Computed values

According to BEEF-vdW, CsC [Immm, No. 71] has an average volume per atom of 37.2 Å³ per atom.
According to r²SCAN, Heusler FeCo₂Sn has an average volume per atom of 13.2 Å³ per atom.
According to LDA, HfS₂ [R3̄m, No. 166] (-1% uniaxial strain along [0001]) has an average volume per atom of 21.2 Å³ per atom.
According to AM05, Pb₃SiO₆ [R3̄, No. 148] has an average volume per atom of 12.9 Å³ per atom.
According to HSE06, BaPtZn₃ [I4mm, No. 107] has an average volume per atom of 22.0 Å³ per atom.
According to r²SCAN, Ga₂S₂Te [I4₁md, No. 109] has an average volume per atom of 26.1 Å³ per atom.
According to PBEsol, Li₃N [Pm3̄m, No. 221] (+1.5% uniaxial strain along [001]) has an average volume per atom of 14.5 Å³ per atom. As measured, unstrained Li3N (P6/mmm) has a volume of 11.36 Å³/atom (diffraction).
According to PET-OMAD-S (machine-learned potential), Na₂CaHfTe₄ [P2/m, No. 10] (-0.8% biaxial strain in the (001) plane) has an average volume per atom of 29.3 Å³ per atom.
At the PBEsol level, ordered InP₀.₂As₀.₈ [I4̄m2, No. 119] (+1.2% biaxial strain in the (001) plane) shows an average volume per atom of 27.9 Å³ per atom.
At the SevenNet-l3i5+D3(BJ) (machine-learned potential) level, BiOF [P6₃mc, No. 186] shows an average volume per atom of 13.8 Å³ per atom. Experiment gives BiOF (P4/nmm) a volume of 14.66 Å³/atom (diffraction).
At the r²SCAN level, TiPd₃Si₈ [Pm3̄m, No. 221] shows an average volume per atom of 16.4 Å³ per atom.
According to PBEsol, Rh₅Zn [Cmmm, No. 65] has an average volume per atom of 13.5 Å³ per atom.
According to r²SCAN, Ga2B2N2SbAs [Cm] has an average volume per atom of 13.9 Å³ per atom.
At the PBEsol level, ordered Mg₀.₅Cd₀.₅Se [P4̄m2, No. 115] (-1.5% biaxial strain in the (100) plane) shows an average volume per atom of 26.7 Å³ per atom.
At the LDA level, Cs₄Au₂SbP [Amm2, No. 38] shows an average volume per atom of 34.3 Å³ per atom.
At the PET-OMat-S (machine-learned potential) level, Be2Zn5S5Te2 [R3m] shows an average volume per atom of 21.0 Å³ per atom.
According to PBEsol, Ti₂RhPtGe₂ [P6̄m2, No. 187] has an average volume per atom of 14.7 Å³ per atom.
According to SevenNet-0 (machine-learned potential), Hg₃ZnSTe₃ [R3m, No. 160] (+2.4% biaxial strain in the (11-20) plane) has an average volume per atom of 33.3 Å³ per atom.
At the MACE-MPA-0 (machine-learned potential) level, ordered BaSn₀.₅Ge₀.₅ [Amm2, No. 38] shows an average volume per atom of 36.7 Å³ per atom.
At the AM05 level, YNiIn₂ [Cmcm, No. 63] shows an average volume per atom of 20.0 Å³ per atom. Experimentally, it has a volume of 20.52 Å³/atom (diffraction).
According to HSE06, NbMn4Mg [F-43m] has an average volume per atom of 18.2 Å³ per atom.
At the PBEsol level, gamma''-NbNi₃ [I4/mmm, No. 139] shows an average volume per atom of 11.9 Å³ per atom. As measured, it has a volume of 12.14 Å³/atom (diffraction).
According to rSCAN, LiSrAs [P6̄m2, No. 187] has an average volume per atom of 24.2 Å³ per atom. As measured, LiSrAs (Pnma) has a volume of 23.13 Å³/atom (295 K, diffraction).
At the PBEsol level, ZrAuCuSn [F-43m] shows an average volume per atom of 18.1 Å³ per atom.